Simulation summary

When D024 TiPt3 [P63/mmc] (+1.12% shear strain between [0001] and [11-20]) is calculated with optPBE-vdW, the theoretical electronic band gap is 0.00 eV.
When tetragonal Pd₃Al [#139] is calculated with r2SCAN+rVV10, the reflectance at 589 nm is 61.23 %, the 589 nm refractive index is 2.841, the imaginary refractive index (589 nm) is 3.815, the 193 nm refractive index is 1.480 and the imaginary refractive index (193 nm) is 1.465.
We ran MS-B86bl on cubic FeZn₆ [#225] (nonmagnetic calculation) (remark: doubtful: it includes the strain energy of another functional's geometry) and found that its ΔE relative to the FM-initialized calculation is 183.0 meV per Fe atom.
We ran MACE-MPA-0 (machine-learned potential) on Ru2Ag2Co [R3m] and found that its elastic tensor component C44 is 34.32 GPa, its Poisson's ratio (Voigt–Reuss–Hill average) is 0.319, its polycrystalline P-wave velocity is 4.698 km/s, its polycrystalline transverse sound velocity is 2.422 km/s and its Debye temperature Θ_D from the average sound velocity is 327.9 K.
We ran OFR2 on monoclinic CrHf₂NbN₄ [#12] (with the lattice vectors of CrTi₂NbN₄) and found that its magnetic moment is 0.20 Bohr magnetons per atom.
As measured, unstrained ZnS (16-layer polytype, P63mc) has a volume of 19.78 Å³/atom (diffraction). We ran PET-OMAD-S (machine-learned potential) on trigonal zinc sulfide [#156] (+2% (101̄0) biaxial strain) and found that its volume is 19.7 Å³ per atom.
When ZrCoSi3 [Cmmm] is calculated with GGA-PBEsol, the Debye temperature Θ_D from the average sound velocity is 582.5 K.
We ran DFT-LDA on trigonal YGeTaO₆ [#149] (-2% (0001) biaxial strain) and found that its electron band mass is 0.67 mₑ.
When orthorhombic BaCu₃O₄ [#65] is calculated with r²SCAN (remark: doubtful: it includes the strain energy of another functional's geometry), the formation energy from the elements is -1.29 eV atom⁻¹.
When C4HN5 (P21/c) at ambient pressure is measured, the volume is 12.52 Å³/atom (110 K, diffraction). When monoclinic C₄HN₅ [#14] (at 2 GPa) is calculated with PET-OMAD-S+D3(BJ) (machine-learned potential), the volume is 10.7 Å³ per atom.
When hexagonal Cr₃GaC₂ [#194] (ε_[112̄0] = -0.5%, uniaxial) is calculated with HSE, the DOS within ~0.4 eV of E_F is 0.259 states/eV per atom, the spin polarization around the Fermi energy is 21.57 % and the highest spin magnetic moment among all atomic sites is 2.156 Bohr magnetons.
When cubic AlYCu₂ [#225] is calculated with r²SCAN, the theoretical electronic band gap is 0.00 eV.
When Ti5Al3 [I4/mcm] is calculated with PET-OMat-S (machine-learned potential) (remark: without LO-TO splitting), the maximum zone-center phonon frequency (no LO-TO splitting) is 488 cm⁻¹.
We ran PET-OMat-S (machine-learned potential) on tetragonal Fe₂Pd₉Cu [#123] and found that its G_VRH is 57.93 GPa, its Hill-averaged Young's modulus is 153.5 GPa, its elastic tensor component C11 is 188.8 GPa, its elastic tensor component C12 is 123.9 GPa, its elastic tensor component C13 is 125.5 GPa and its elastic tensor component C33 is 189.0 GPa.
When unstrained SnTe (Fm-3m) is measured, the volume is 31.55 Å³/atom (diffraction). When orthorhombic tin telluride [#62] (ε_[010] = +0.5%, uniaxial) is calculated with rev-vdW-DF2, the volume is 32.2 Å³ per atom.
Experimentally, unstrained ZnTe (F-43m) has an electron mass of 0.124 m_e. We ran HISS on zinc-blende ZnTe (+2.4% shear deformation between [110] and [001]) and found that its electron band mass is 0.13 mₑ.